DFT results

crystal; symmetry; system; functional; result; lab value
SnGe; R3̄m, no. 166; In_{Sn} defect, 1 in every 14 substituted; GGA-PBEsol; "cell length a 4.313 Å; unit-cell edge length c 21.22 Å; average of the 4 shortest interatomic distances from the doping site 2.661 Å; ΔV/V (per-atom volumes) -0.163 %"; -
TiMoS₂Se₂; P3m1, no. 156; -; r2SCAN+D3(BJ); "cell length a 3.315 Å; unit-cell edge length c 12.49 Å"; -
Ti2GeNi3; C2; -; GGA-PBEsol; "cell length a 4.354 Å; b lattice parameter 8.239 Å; unit-cell edge length c 5.425 Å; calculated density 7.597 g/cc; average nearest-neighbor distance 2.444 Å; avg. distance from Ni to its 10 NNs 2.581 Å"; -
W3MoSe4Te4; Cm; -; PBE+D3(BJ); "cell length a 27.29 Å; b lattice parameter 3.388 Å; unit-cell edge length c 5.862 Å"; -
CaCuP; P6₃/mmc, no. 194; Zn_{Cu} defect, 1 in every 8 substituted; r²SCAN; "cell length a 4.000 Å; unit-cell edge length c 8.042 Å; average of the 3 shortest interatomic distances from the doping site 2.341 Å; ΔV/V (per-atom volumes) 1.098 %"; -
InAlPSb; R3m; S substituting for Sb, 1 in 7; GGA-PBEsol; "cell length a 4.165 Å; unit-cell edge length c 20.99 Å; average of the 4 shortest interatomic distances from the doping site 2.545 Å; ΔV/V (per-atom volumes) -2.556 %"; -
FeCo₂Pd₂; C2/m, no. 12; -; GGA-PBEsol; "cell length a 8.943 Å; b lattice parameter 2.664 Å; unit-cell edge length c 6.415 Å; calculated density 10.32 g/cc; average nearest-neighbor distance 2.480 Å; interaxial angle β in the conventional cell 125.5 degrees"; -
Sc₄InN₅; C2/m, no. 12; -; GGA-PBE; "cell length a 10.64 Å; b lattice parameter 3.225 Å; unit-cell edge length c 7.871 Å"; -
TaN; P6₃/mmc, no. 194; -; GGA-PBE; "cell length a 2.918 Å; unit-cell edge length c 5.913 Å; calculated density 14.84 g/cc; average nearest-neighbor distance 2.242 Å; closest atom–atom distance 2.242 Å"; "a = 3.048, c = 4.918 Å (diffraction); TaN (phase not stated): density 13.7 g/cm³"
In₂GaAlS₆; R3, no. 146; -; GGA-PBEsol; "cell length a 6.310 Å; unit-cell edge length c 17.12 Å"; -
Al₂PAs; P3m1, no. 156; Ge_{P} defect, +1.2% (0001) epitaxial strain, dopant fraction 1/9; GGA-PBE; "cell length a 4.011 Å; unit-cell edge length c 6.520 Å; average of the 4 shortest interatomic distances from the doping site 2.477 Å; ΔV/V (per-atom volumes) 0.525 %"; -
PtSSe; P2₁/m, no. 11; P_{Se} defect, 12.5% P-doped; PBE+D3(BJ); "cell length a 4.685 Å; b lattice parameter 3.671 Å; unit-cell edge length c 6.348 Å; average of the 3 shortest interatomic distances from the doping site 2.398 Å; ΔV/V (per-atom volumes) -2.034 %"; -
Mg₄ZnO₅; C2/m, no. 12; -; GGA-PBEsol; "cell length a 9.904 Å; b lattice parameter 2.990 Å; unit-cell edge length c 7.314 Å; calculated density 4.275 g/cc; average nearest-neighbor distance 2.103 Å; interaxial angle β in the conventional cell 119.5 degrees"; -
CoCu₃; Pmmm, no. 47; -; GGA-PBEsol; "cell length a 2.461 Å; b lattice parameter 3.604 Å; unit-cell edge length c 5.041 Å; calculated density 9.267 g/cc; average nearest-neighbor distance 2.461 Å; closest atom–atom distance 2.461 Å"; -
InSn; C2/m, no. 12; -; GGA-PBEsol; "cell length a 5.787 Å; b lattice parameter 3.313 Å; unit-cell edge length c 5.762 Å; calculated density 7.501 g/cc; average nearest-neighbor distance 3.286 Å; interaxial angle β in the conventional cell 110.6 degrees"; -
WSSe; P3m1, no. 156; -; r2SCAN+D3(BJ); "cell length a 3.232 Å; unit-cell edge length c 25.49 Å"; -